DFT results

Ir2Ca2Si [C2/c, no. 15] by DFT (r2SCAN) → volume 20 Å³ per atom; vs measured: volume 20.21 Å³/atom (diffraction)